[Stillinger-Weber (force field)] HgZn3S3Se in P3m1, +1% uniaxial strain along [1-100]: volume = 22.0 Å³/atom
[MEAM (force field)] L10 FePd: volume = 13.6 Å³/atom
[DFT-PBEsol] Zn₂Pb₂As₃P in R3m: volume = 25.4 Å³/atom
[DFT-PBEsol] Li2VNbO6 in R-3 (remark: doubtful): electron effective mass = 0.53 m_e
[AM05] NbZrTi₂O₈ in I4̄m2: magnetic moment = 0.02 μB/atom
[GW (G0W0 from PBE)] rock-salt PbS, under biaxial strain of +0.75% in the (001) plane: theoretical smallest direct gap = 0.853 eV [observed: unstrained PbS (rocksalt, Fm-3m): smallest direct gap 0.41 eV (300 K, direct)]
[DFT-PBEsol] beta-Si₃N₄ in P6₃/m, [0001] axis strained uniaxially by +2%: mean transverse strain = -0.378 %
[DFT-PBE] CoAg₂Cu in Ama2, [010] axis strained uniaxially by +2%: density of states within about 0.2 eV of the Fermi level = 0.742 states/eV per atom, spin polarisation near the Fermi level = -56.79 %, largest spin moment on one atom = 1.618 μB
[DFT-PBEsol] WMo₆ in Fmmm, under biaxial strain of -1% in the (010) plane: volume = 15.2 Å³/atom
[PBE+D3(BJ)] ordered Si₀.₅Ge₂.₅N₄ in Pm, under biaxial strain of -3% in the (010) plane: electron effective mass = 0.33 m_e
[DFT-PBEsol] Li3VO4 in Pnma: formation energy = -2.43 eV/atom
[AM05] ordered HgSe₀.₅Te₀.₅ in P4̄m2, [001] axis strained uniaxially by -1.5%: energy relative to the unstrained cell = 0.488 meV/atom, uniaxial stress, positive in tension = -0.282 GPa
[DFT (LDA)] CuAlO₂ in R3m (remark: without LO-TO splitting): highest zone-center phonon = 773 cm-1 [observed: CuAlO2 (delafossite, R-3m): highest zone-centre phonon 767 cm⁻¹ (powder, Raman spectroscopy)]
[PET-OMat-S (machine-learned potential)] TaTiCo₆Al₄ in Pmm2, under biaxial strain of -0.5% in the (001) plane: volume = 12.4 Å³/atom
[PBE+D3(BJ)] CuTe in P6₃/mmc: theoretical band gap = 0.00 eV
[BLYP] LiMgP in P4/nmm: lowest optical phonon at the zone centre (negative if imaginary) = -110.8 cm⁻¹
[GFN1-xTB (tight binding)] Al₅NP₄ in Imm2, under uniaxial strain of +1.6% in the [010] direction, other dimensions fixed: energy relative to the unstrained cell = 2.049 meV/atom, uniaxial stress, positive in tension = 2.077 GPa
[DFT-PBE] HfZrWN₃ in P3m1: density of states within about 0.2 eV of the Fermi level = 0.443 states/eV per atom
[MACE-MPA-0 (machine-learned potential)] RuMo₂ in I4/mmm: formation energy = 0.11 eV/atom
[DFT-PBE] Ba₂BiNbO₆ in Pmm2: electron effective mass = 1.53 m_e
[DFT-PBEsol] PbAl₂ZrO₆ in R32: density = 7.148 g/cm³, mean distance to the nearest neighbour = 1.971 Å, lattice constant a = 5.294 Å, lattice constant c = 12.87 Å, mean distance from the Pb site to its 12 nearest neighbours = 2.672 Å
[optB86b-vdW] Ni2In3 in P-3m1: density of states within about 0.2 eV of the Fermi level = 0.332 states/eV per atom
[PET-MAD-S 1.6 (machine-learned potential)] BAlNSb in Pmm2: lowest optical phonon at the zone centre (negative if imaginary) = 120.7 cm⁻¹
[DFT-PBE] cubic Ag₂O: bulk modulus = 70 GPa